DFT results

Compound, Space group, System, experimental value, Theory, Average volume per atom [Å³ per atom]
C18H16Cl2N4Pd, "P-1, triclinic", at 0.5 GPa, "C18H16Cl2N4Pd (P-1) at ambient pressure: volume = 10.46 Å³/atom (100 K, diffraction)", rVV10, 10